Crystal	Symmetry	Functional	Remark	Top optical phonon [cm⁻¹]	measured
rock-salt NaCl	Fm-3m	r2SCAN	without LO-TO splitting	171	NaCl (Fm-3m): highest zone-centre phonon 164 cm⁻¹ (film, far-infrared transmission)
InTiTaO6	P42	r2SCAN	without LO-TO splitting	837	-
TlAcSe2	P63/mmc	r2SCAN	without LO-TO splitting	169	-
TiRuTe	F-43m	PBEsol	without LO-TO splitting	236	-
zircon-type ScVO4	I41/amd	r2SCAN+rVV10	without LO-TO splitting	945	highest zone-centre phonon 914.2 cm⁻¹ (powder, Raman)
HF	Cmc21	r2SCAN	without LO-TO splitting	3205	-
Mg3P2	P-3m1	r2SCAN+rVV10	without LO-TO splitting	348	-
RbTe4	P21/c	r2SCAN+rVV10	without LO-TO splitting	166	-